Calculated properties

Compound; Space group; System; Theory; Remark; Result; lab value
monoclinic magnesium hafnium zirconium nitride Mg₂HfZrN₄; P2/m; +3.6% biaxial strain in the (010) plane, other dimensions held; HSE06; -; computed E_g 2.07 eV; -
tetragonal strontium calcium oxide SrCaO₂; P4/mmm; at 4 GPa; PBEsol; -; cell volume per atom 14.8 Å³/atom; -
monoclinic yttrium aluminum indium oxide Y₂AlInO₆; Cm; -2% biaxial strain in the (100) plane; PBEsol; -; "elastic strain energy 8.888 meV/atom; mean biaxial stress (tension positive) -5.714 GPa"; -
triclinic CdZn₃SSe₂Te; P1; +1.6% uniaxial strain along [001], other dimensions held; r2SCAN; -; "mean nearest-neighbor separation 2.457 Å; distance from zinc to the closest atom in its first coordination shell 2.366 Å; longest Zn bond length in the first coordination shell 2.628 Å"; -
Ta5Mo; P-3m1; -; EAM (force field); -; "G_Hill 75.12 GPa; polycrystalline Young's modulus (Hill) 200.6 GPa; single-crystal elastic constant C11 312.4 GPa; single-crystal elastic constant C12 154.6 GPa; single-crystal elastic constant C13 142.2 GPa; single-crystal elastic constant C33 321.6 GPa"; -
hexagonal copper silicide Cu₂Si; P6̄2m; -; HSE06; -; cell volume per atom 12.4 Å³/atom; -
rhombohedral Al₃GaBAs₅; R3m; -2.25% biaxial strain in the (0001) plane, other dimensions held; PBEsol; -; "elastic strain energy 12.75 meV/atom; mean biaxial stress (tension positive) -4.537 GPa"; -
orthorhombic Hf-Ti-In compound HfTi₂In; Pmmm; -; AM05; -; computed E_g 0.00 eV; -
trigonal lithium calcium scandium fluoride LiCaScF₆; P3; -; HSE06; doubtful; harmonic mean of the directional hole effective masses 3.799 mₑ; -
9R-RuBaO₃; R3̄m; -1.2% uniaxial strain along [11-20]; r2SCAN; -; lowest zone-center optical phonon frequency (negative if imaginary) 70.23 cm⁻¹; -
tetragonal Nb-Au-Al compound NbAuAl₂; P4/mmm; +2% biaxial strain in the (100) plane; r2SCAN; -; "density of states within about 0.2 eV of the Fermi energy 0.313 states/eV per atom; avg. Fermi velocity v_F 5.139 10⁵ m/s; elastic strain energy 8.954 meV/atom; mean biaxial stress (tension positive) 4.322 GPa"; -
FeNi3Al4; P4/mmm; -; r2SCAN; -; lowest zone-center optical phonon frequency (negative if imaginary) 127.8 cm⁻¹; -
La2NiZn; Amm2; -1.5% biaxial strain in the (001) plane; MS0; -; "density of states within about 0.2 eV of the Fermi energy 0.929 states/eV per atom; avg. Fermi velocity v_F 2.470 10⁵ m/s"; -
trigonal Th₂N₂Se; P3̄m1; +2% uniaxial strain along [1-100], other dimensions held; PET-OMat-S (machine-learned potential); -; "elastic strain energy 4.810 meV/atom; uniaxial stress (tension positive) 3.723 GPa"; -
wurtzite-stannite Cu₂MgSiSe₄; -; +2.25% shear strain between [010] and [100]; HSE06; -; computed E_g 2.11 eV; -
orthorhombic strontium indium oxide SrIn₂O₄; Pnma; -1.2% uniaxial strain along [001]; DD-r2SCANH; -; computed minimum direct energy gap 4.573 eV; unstrained SrIn2O4 (tunnel structure, Pnma): band gap = 3.6 eV
Mg5S3Se2; Cm; -; HSE06; -; frequency of the highest optical mode at Γ in the computed cell 365.9 cm⁻¹; -
hexagonal Ni-Sn compound Ni₃Sn; P6₃/mmc; +1.6% biaxial strain in the (0001) plane, other dimensions held; PBEsol; -; computed E_g 0.00 eV; unstrained Ni3Sn (P63/mmc): band gap = 0 eV (metallic, no gap)
trigonal AlGa₃PAs₃; P3m1; +2% biaxial strain in the (0001) plane; r2SCAN+D4; -; computed E_g 1.02 eV; -
orthorhombic Cd₂STe; Pmn2₁; at 1.5 GPa; r2SCAN; without LO-TO splitting; maximum zone-center phonon frequency (no LO-TO splitting) 278 cm⁻¹; -
monoclinic Zn₃Cd₂Se₃TeS; Cm; -; r2SCAN; -; effective mass of electrons 0.12 mₑ; -
trigonal scandium yttrium nitride Sc₂YN₃; P3̄m1; -; PBEsol; -; "density of states within about 0.2 eV of the Fermi energy 0.029 states/eV per atom; G_Hill 146.2 GPa; polycrystalline Young's modulus (Hill) 350.9 GPa; single-crystal elastic constant C11 385.6 GPa; single-crystal elastic constant C12 99.75 GPa; single-crystal elastic constant C13 96.32 GPa"; -
orthorhombic SnGe₄C; Imm2; at 3 GPa; r2SCAN; -; density of states within about 0.2 eV of the Fermi energy 0.117 states/eV per atom; -
monoclinic NbTaAsP; Pc; -; r2SCAN; -; lowest zone-center optical phonon frequency (negative if imaginary) 118.9 cm⁻¹; -
orthorhombic Ti-Ni compound TiNi₂; Cmcm; +2% uniaxial strain along [010]; PBEsol; -; cell volume per atom 12.0 Å³/atom; -
tetragonal Rh-Zn-Ga compound Rh₃ZnGa₂; P4/mmm; -; r2SCAN; -; cell volume per atom 13.4 Å³/atom; -
monoclinic CdPSeTe₂; C2/m; -; r2SCAN+D4; -; harmonic mean of the directional hole effective masses 0.589 mₑ; -
tetragonal Co-Ni-Pt-Ga compound Co₄NiPtGa₆; I4/mmm; at 15 GPa; HSE06; -; density of states within about 0.4 eV of the Fermi energy 0.190 states/eV per atom; -
cubic CaRaBaSO₆; F4̄3m; -; PBEsol+D3(BJ); -; "polycrystalline Poisson's ratio ν (Hill average) 0.261; speed of sound (longitudinal, polycrystalline) 5.890 km s⁻¹; shear sound speed (polycrystalline) 3.349 km s⁻¹; elastic-constant Debye temperature T_D 475.1 K"; -
Cu2ZnBr4; I-42m; -; GFN1-xTB (tight binding); doubtful; harmonic mean of the directional hole effective masses 3.320 mₑ; -
trigonal Ti-Nb-Au compound TiNbAu; P3̄m1; -; PET-OMAD-S (machine-learned potential); -; bulk modulus B 155 GPa; -
monoclinic cadmium lead selenide CdPb₅Se₆; C2/m; -; PBEsol; doubtful; ε_s 108.0; -